DFT results

At the DFT (PBEsol) level, NbVFe (Imma) (+2.4% (010) biaxial strain, out-of-plane dimension fixed) shows a magnetic moment of 0.26 μ_B/atom.
At the OFR2 level, Mn2OsSi (Pmmm) (+2.4% biaxial strain in the (100) plane) (remark: doubtful) shows a magnetic moment of 0.50 μ_B/atom.
According to PBEsol+SOC, HfRuVSi2 (I-4m2) has a magnetic moment of 0.13 μ_B/atom.
According to AM05, BaIr (R-3m) (remark: doubtful) has a magnetic moment of 0.00 μ_B/atom.
At the DFT (PBEsol) level, Co5Si (Amm2) (remark: doubtful: it relaxed to a cell whose proportions differ from the given one's by over 8%) shows a magnetic moment of 1.03 μ_B/atom.
At the AM05 level, WNi4 (R-3m) (using the WPd4 cell parameters) shows a magnetic moment of 0.41 μ_B/atom.
According to r²SCAN+D4, CuCl3 (C2/m) (uniaxial strain ε = -3.6% along [001]) has a magnetic moment of 0.00 μ_B/atom.
At the PBEsol+SOC level, VSnO4 (Cmmm) shows a magnetic moment of 0.17 μ_B/atom.
According to HISS, YZrCu2 (Fm-3m) (remark: doubtful) has a magnetic moment of 0.41 μ_B/atom.
According to DFT (PBEsol), CuBi2MnO6 (C2/m) (remark: not the ground state) has a magnetic moment of 0.39 μ_B/atom.
At the r²SCAN+D3(BJ) level, V2HfWS8 (Pmm2) shows a magnetic moment of 0.14 μ_B/atom.
According to HSE12, stannite Cu2CoGeSe4 has a magnetic moment of 0.00 μ_B/atom.
According to DFT (PBEsol), Mg2V3O8 (P6_3mc) (using the Mg2Mo3O8 cell parameters) has a magnetic moment of 0.23 μ_B/atom.
At the r2SCAN meta-GGA level, LuFeNO (P4/mmm) shows a magnetic moment of 1.00 μ_B/atom.
At the SCAN level, cobalt monoboride (CoB) (P-6m2) (using the RuB cell parameters) shows a magnetic moment of 0.50 μ_B/atom.
According to r²SCAN+rVV10, ZnCrF6 (R-3) has a magnetic moment of 0.25 μ_B/atom.
At the DFT (PBEsol) level, BaIrSiO6 (P312) (+2% uniaxial strain along [11-20], other dimensions held) shows a magnetic moment of 0.14 μ_B/atom.
According to r2SCAN meta-GGA, cobalt(II) telluride (CoTe) (P6_3/mmc) (using the CrTe cell parameters) has a magnetic moment of 1.00 μ_B/atom.
At the HSE06 hybrid DFT level, Ti3InO (Pm-3m) shows a magnetic moment of 0.74 μ_B/atom.
According to DFT (PBEsol), RbNiPF6 (P3) has a magnetic moment of 0.22 μ_B/atom.
According to DFT (PBEsol), VInF3 (Pm-3m) (-3% biaxial strain in the (111) plane, other dimensions held) has a magnetic moment of 0.00 μ_B/atom.
As measured, unstrained Fe0.2Co0.8 (alloy) has a saturation moment per atom of 1.95 μB. At the HSE06 hybrid DFT level, FeCo4 (R-3m) (using the IrCo4 cell parameters) shows a magnetic moment of 2.24 μ_B/atom.
At the DFT (PBEsol) level, ScZrMn4 (F-43m) shows a magnetic moment of 0.31 μ_B/atom.
Measurements on Fe3N (P6322) find a saturation moment per atom of 1.5 μB (spontaneous magnetisation). At the PBEsol+SOC level, Fe3N (P6322) shows a magnetic moment of 1.53 μ_B/atom.